hexagonal Ti₃Se₄ (space group P6₃/m, No. 176) by r²SCAN+SOC (remark: doubtful: the average over energy may be far from the value at the Fermi level itself, and can even change the other way) -> DOS within ~0.4 eV of EF 0.595 states/eV per atom
rhombohedral ZrSc₁₅Pt₈Zn₄ (space group R3m, No. 160) by r²SCAN+rVV10 -> DOS within ~0.4 eV of EF 0.640 states/eV per atom
tetragonal ordered In₀.₆₂₅Ga₀.₃₇₅Te (space group I4/mmm, No. 139), neutral Te-on-Ga antisite defect (site 1 of 2), 32-atom cell by LDA -> DOS within ~0.4 eV of EF 0.412 states/eV per atom
orthorhombic Ti₂TaMoAl₈ (space group Pmm2, No. 25), Al-site Zn (site 3 of 8), 1 in 16 by LDA -> DOS within ~0.4 eV of EF 0.527 states/eV per atom
tetragonal MgPtGa₃ (space group I4mm, No. 107), Mg-site Li, 11.1% Li by r2SCAN -> DOS within ~0.4 eV of EF 0.321 states/eV per atom
hexagonal SrCuSb (space group P6₃/mmc, No. 194) by PBEsol -> DOS within ~0.4 eV of EF 0.256 states/eV per atom, Hill-averaged shear modulus GH 36.59 GPa, modulus of elasticity (Hill average) 89.67 GPa, polycrystalline Poisson's ratio ν (Hill average) 0.225, longitudinal wave speed cL in a polycrystal 4.147 km/s, speed of sound (shear waves, polycrystal) 2.469 km/s [measured: shear modulus = 35 GPa (polycrystal, 99% dense, 295 K, sing-around ultrasonics), Young's modulus = 85 GPa (polycrystal, 99% dense, 295 K, sing-around ultrasonics), longitudinal speed of sound = 4.237 km/s (polycrystal, 295 K, ultrasonic pulse), transverse speed of sound = 2.5 km/s (polycrystal, 295 K, ultrasonic pulse)]
tetragonal Sr₂Pt₃InGe₄ (space group P4̄m2, No. 115), neutral Sr vacancy, 30-atom cell by r²SCAN+SOC -> DOS within ~0.4 eV of EF 0.420 states/eV per atom
1T-PtSe2 (space group P-3m1), Ta substituting for Pt, 1 in 18 by rVV10 -> DOS within ~0.4 eV of EF 0.329 states/eV per atom
trigonal Ti₉In₃O₂ (space group P3̄m1, No. 164) by HSE06 -> DOS within ~0.4 eV of EF 0.572 states/eV per atom
tetragonal Fe₇Co₅Ni₂ (space group P4/mmm, No. 123), Co-site Al (site 2 of 3), 20% Al by OFR2 -> DOS within ~0.4 eV of EF 0.908 states/eV per atom, degree of spin polarisation around EF -65.05 %, net μ_spin per cell 27.08 μ_B, highest spin magnetic moment among all atomic sites 2.920 μ_B
monoclinic W₂ReMo₂S₆Se₄ (space group Cm, No. 8) by GFN1-xTB (tight binding) -> DOS within ~0.4 eV of EF 0.288 states/eV per atom
TiV2Sb (space group P42/mmc) by r2SCAN -> DOS within ~0.4 eV of EF 1.143 states/eV per atom
rhombohedral ordered Sn₀.₅Ge₀.₅ (space group R3̄m, No. 166) by PBEsol -> DOS within ~0.4 eV of EF 0.134 states/eV per atom
trigonal Ti₆ZnAs₂ (space group P31m, No. 157) by WC -> DOS within ~0.4 eV of EF 0.809 states/eV per atom
Pb2CdS2Se (space group I4/mmm) by PBEsol -> DOS within ~0.4 eV of EF 0.124 states/eV per atom, Hill-averaged shear modulus GH 25.29 GPa, modulus of elasticity (Hill average) 66.45 GPa, elastic stiffness coefficient c11 95.18 GPa, elastic stiffness coefficient c12 55.18 GPa, elastic stiffness coefficient c13 26.07 GPa
orthorhombic Sc₃FeC₃ (space group Cmcm, No. 63), Fe-site Pt, 1 in 4 by r2SCAN -> DOS within ~0.4 eV of EF 0.454 states/eV per atom, degree of spin polarisation around EF 12.28 %, net μ_spin per cell 3.728 μ_B, highest spin magnetic moment among all atomic sites 1.493 μ_B